PET-OMAD-S+D3(BJ) (machine-learned potential) run on GaInTe2S (Cm, no. 8) finished: arithmetic mean of the Voigt and Reuss shear moduli = 16.14 GPa, isotropic Young's modulus in the Voigt–Reuss–Hill (VRH) scheme = 42.23 GPa, highest zone-center phonon frequency of the computed cell = 313.1 1/cm, InGaTe3–InGaS3 mixing energy (Cmc21 endmembers as reference) = 50.40 meV/atom, Poisson's ratio ν_H in the Hill approximation = 0.308
LDA run on cadmoselite (CdSe) finished: cell volume per atom = 27.1 Å3/atom; vs measured: volume = 28.05 Å³/atom (diffraction)
GFN1-xTB (tight binding) run on Ru7Ti (Fm-3m, no. 225) finished: polycrystalline longitudinal elastic wave velocity v_l = 5.781 km s⁻¹, isotropic aggregate V_S = 3.451 km s⁻¹, elastic-constant Debye temperature T_D = 469.6 K
SevenNet-l3i5+D3(BJ) (machine-learned potential) run on CdAg2SiSe4 (I-42m, no. 121), -0.5% [001] uniaxial strain finished: cell volume per atom = 25.3 Å3/atom
DD-r2SCANH run on 1T-SnSe2 (P-3m1, no. 164), P = 1 GPa finished: calculated minimum direct band gap = 1.959 eV; vs measured: SnSe2 (P-3m1) at ambient pressure: smallest direct gap = 1.62 eV (optical measurement)
AM05 run on Ni3Ru (I4/mmm, no. 139) finished: cell volume per atom = 11.0 Å3/atom
PBEsol run on SnHf3O8 (Immm, no. 71) finished: lowest optical-branch frequency at the BZ center (negative for an imaginary mode) = 56.09 1/cm, mean high-frequency relative permittivity = 4.708, n_∞ (orientational average) = 2.170
SevenNet-l3i5 (machine-learned potential) run on Pb2Sn2ZnTe5 (P3m1) finished: lowest optical-branch frequency at the BZ center (negative for an imaginary mode) = 21.26 1/cm
LDA run on BiSbIn2O6 (Pmn21, no. 31) finished: orientationally averaged effective hole mass (harmonic average) = 2.545 mₑ, BiInO3–SbInO3 mixing energy (Pnma endmembers as reference) = 5.247 meV/atom
HISS run on PbNiO3 (R-3, no. 148) (remark: doubtful: it relaxed to a cell whose proportions differ from the given one's by over 8%) finished: calculated band-gap energy = 2.36 eV
PET-OMat-S (machine-learned potential) run on RhIrMnHf (F-43m, no. 216) finished: cell volume per atom = 15.9 Å3/atom
PBEsol run on HgAu2SiS3Se (Cm, no. 8) (remark: doubtful: it relaxed to a cell whose proportions differ from the given one's by over 8%) finished: orientationally averaged effective hole mass (harmonic average) = 0.350 mₑ, arithmetic mean of the Voigt and Reuss shear moduli = 9.31 GPa, isotropic Young's modulus in the Voigt–Reuss–Hill (VRH) scheme = 25.55 GPa, Poisson's ratio ν_H in the Hill approximation = 0.372, polycrystalline longitudinal elastic wave velocity v_l = 2.470 km s⁻¹
PBEsol run on Mo3Rh2Ni (P-6m2) finished: lowest optical-branch frequency at the BZ center (negative for an imaginary mode) = 72.04 1/cm
HSE06 run on Sc3C2 (R-3m, no. 166) (remark: doubtful: it includes the strain energy of another functional's geometry) finished: total energy with respect to the P-3m1 structure = 8.00 meV/atom
LDA run on AlPt6Ta (P4/mmm, no. 123) finished: ΔH_f = -0.75 eV/atom
PET-OMat-S (machine-learned potential) run on InGa4PSb4 (R3m) finished: bulk modulus B_0 = 45 GPa
r2SCAN+SOC run on ZrMo2CN2 (I4mm) (remark: doubtful: it includes the strain energy of another functional's geometry) finished: ΔH_f = -0.67 eV/atom
PET-OMat-S (machine-learned potential) run on K2N3Br (P4/mbm, no. 127) finished: cell volume per atom = 22.8 Å3/atom
r2SCAN+D4 run on Ga2InP3 (C2/m, no. 12) finished: ΔH_f = -0.31 eV/atom
PBEsol run on Hf2MnN (Cmcm) finished: near-Fermi-level density of states (DOS, window half-width ≈ 0.2 eV) = 0.686 states/eV per atom, electron spin polarization in an energy window around E_F = -5.02 %, arithmetic mean of the Voigt and Reuss shear moduli = 88.33 GPa, isotropic Young's modulus in the Voigt–Reuss–Hill (VRH) scheme = 218.0 GPa, maximum atom-resolved spin moment = 3.127 Bohr magnetons, Poisson's ratio ν_H in the Hill approximation = 0.234
HSE06 run on In5N4Sb (I-4, no. 82) finished: calculated band-gap energy = 0.17 eV
HSE06 run on Mg2LiNS (P4/mmm, no. 123) finished: strong-absorption onset (α = 10 μm⁻¹) = 4.079 eV, R at 589 nm = 16.52 %, refractive index at 589 nm = 2.370, extinction coefficient κ (λ = 589 nm) = 0.000, refractive index at 193 nm = 2.823, extinction coefficient κ (λ = 193 nm) = 1.592
EAM (force field) run on Mg4Al (Immm) finished: cell volume per atom = 21.5 Å3/atom
r2SCAN+D3(BJ)-ATM run on InAl4P2As3 (R3m) finished: calculated minimum direct band gap = 1.781 eV